Computed values

When TaNbW2 (P2/m) is calculated with LDA, the average DOS within approximately ±0.4 eV of the Fermi level is 0.704 states/eV per atom. When the (010) facet of monoclinic zirconia (7.9 Å film) is calculated with rigid-ion Morse (force field), the γ_surf is 3.8 J m⁻². Experimentally, ZrO2 (monoclinic, P21/c) has a mean surface energy of 1.9 J/m² (surface enthalpy, derived from experimental data). When monoclinic AlInB3N5 (No. 8) is calculated with PBEsol, the average high-frequency dielectric constant is 5.662 and the static refractive index n(0) averaged over directions is 2.379. We ran PBEsol on F substituting for O (next to 1 Si and 2 Sn) in Sn3SiO8 (Cmmm) (1 in 16) and found that its substitution energy is 0.3 eV. When Mo_V in cubic V (vanadium) (No. 229) (1 in 32) is calculated with SCAN (remark: doubtful: it includes the strain energy of another functional's geometry), the substitution energy is -0.4 eV. We ran GFN1-xTB (tight binding) on trigonal Zr2Pt3S2Se8 (No. 164) (remark: doubtful: it relaxed to a cell whose proportions differ from the given one's by over 8%) and found that its average DOS within approximately ±0.4 eV of the Fermi level is 0.527 states/eV per atom. When Vac_O^0 in tetragonal GeO (germanium monoxide) (No. 129) (32-atom cell, Ge-rich) is calculated with SevenNet-0 (machine-learned potential) (remark: doubtful: it includes the strain energy of another functional's geometry), the ΔE_f is 1.0 eV. When trigonal PtNiAl3 (No. 156) is calculated with PBE, the a-axis length is 4.149 Å, the lattice constant c is 5.093 Å, the mass per unit volume is 7.320 g/cm^3, the avg. NN distance r_NN is 2.491 Å and the smallest interatomic separation is 2.463 Å. We ran PBE on a nanosheet of Zr2Ti2Te7Se and found that its formation energy is -0.8 eV atom⁻¹. We ran optB86b-vdW on the (010) facet of orthorhombic Ti2CrN3 (No. 71) (8.3 Å film) (remark: doubtful: it includes the strain energy of another functional's geometry) and found that its γ_surf is 1.5 J m⁻². When the (11-20) facet of rhombohedral ZnHgSeTe (No. 160) (4.3 Å film) is calculated with HSE06, the calculated band gap is 2.6 eV. We ran HSE06@PBE on the (110) surface of SnS (Pnma) (5.6 Å film) and found that its ionization energy is 5.5 eV. In experiments on SnS (Pnma), the ionisation energy is 4.71 eV (single crystal, 300 K, XPS). When monoclinic BaCaAl7Ga (No. 3) is calculated with MACE-MPA-0 (machine-learned potential), the bulk modulus B is 52 GPa. We ran PBE on the (11-20) surface of NaSbSSe (R3m) (4.1 Å film) and found that its γ_surf is 0.1 J m⁻². We ran PET-OMAD-S+D3(BJ) (machine-learned potential) on orthorhombic Ga2Al3P2As3 (No. 44) and found that its θ_D^el is 373.9 K. We ran PET-MAD-S 1.6 (machine-learned potential) on monoclinic AgPS3 (No. 12) and found that its volume per atom is 22 Å³/atom. Measurements on AgPS3 (C2/m) find a volume of 21.13 Å³/atom (diffraction). We ran LDA on Cu_Si (site 1 of 5) in orthorhombic Co2Ni2Si7Ge (No. 42) (1 in 14) and found that its average DOS within approximately ±0.4 eV of the Fermi level is 0.326 states/eV per atom. When a (110)-oriented slab of FeN (iron mononitride) (about 9 Å thick, with Ni for the outermost Fe) is calculated with PBE, the WF is 4.9 eV. When a sheet of Cd3Br4Cl2 (P-1) (2 layers) is calculated with rev-vdW-DF2 (remark: doubtful), the orientationally averaged effective hole mass (harmonic average) is 1.567 m_e. We ran r2SCAN on Fe_W in orthorhombic ThWB4 (No. 65) (1 in 4) and found that its substitution energy is 0.4 eV. We ran LDA on a nanosheet of rhombohedral GeSb2Se4 (No. 160) (1 layer) (remark: doubtful: it includes the strain energy of another functional's geometry) and found that its formation energy is -0.2 eV atom⁻¹. We ran LDA on the (001) facet of Ruddlesden-Popper Ba2ZrO4 (20.2 Å film) and found that its ionization energy is 4.2 eV. When trigonal NbWCN (No. 156) is calculated with r2SCAN, the formation energy is -0.7 eV atom⁻¹. We ran HSE06 on the (100) facet of orthorhombic In3PAsSb (No. 44) (8.6 Å film) and found that its conduction band minimum below the vacuum level is 3.6 eV. We ran PBE+D3(BJ) on Vac_Ti^0 in trigonal TiZrS2Se2 (No. 164) (24-atom cell) and found that its average outward relaxation of the first-neighbor shell around the defect is 0.052 Å and its largest displacement of a host atom is 0.108 Å. When Cd substituting for Al in C15 CaAl2 (Fd-3m) (1 in 32) is calculated with r2SCAN, the a-axis length is 7.999 Å, the doped-site bond distance d_avg, averaged over the 6 nearest neighbours is 2.868 Å and the relative change in volume per atom is 0.520 %. We ran PBEsol on a neutral W vacancy in W2C (Pbcn) (24-atom cell) and found that its average outward relaxation of the first-neighbor shell around the defect is -0.068 Å and its largest displacement of a host atom is 0.126 Å. When Te_i^0 in trigonal MnTe (manganese telluride) (No. 164) (36-atom cell) is calculated with PBE, the average DOS within approximately ±0.4 eV of the Fermi level is 0.552 states/eV per atom, the near-E_F spin polarization is -3.27 %, the total magnetization of the cell is 1.185 Bohr magnetons and the maximum local spin moment is 3.757 Bohr magnetons. We ran PBE on the (11-20) facet of hexagonal HfZrN2 (No. 187) (4.7 Å film) and found that its average DOS within approximately ±0.2 eV of the Fermi level is 0.634 states/eV per atom. We ran PBEsol on the (10-10) facet of trigonal MnNbP2 (No. 164) (11.3 Å film) and found that its avg. NN distance r_NN is 2.339 Å, its geometric slab thickness excluding atomic radii is 10.49 Å and its smallest interatomic separation is 2.271 Å. When tetragonal perovskite SRO (No. 140) is calculated with PBE, the a-axis length is 5.562 Å, the lattice constant c is 8.033 Å, the mass per unit volume is 6.327 g/cm^3, the avg. NN distance r_NN is 2.115 Å and the average bond length from Ru to its 6 closest atoms is 2.003 Å. Measurements on SrRuO3 (orthorhombic perovskite, Pnma) find a density of 6518 kg/m³. We ran PBE+D3(BJ) on hexagonal NbS2 (niobium disulfide) (No. 194) and found that its volume per atom is 18 Å³/atom.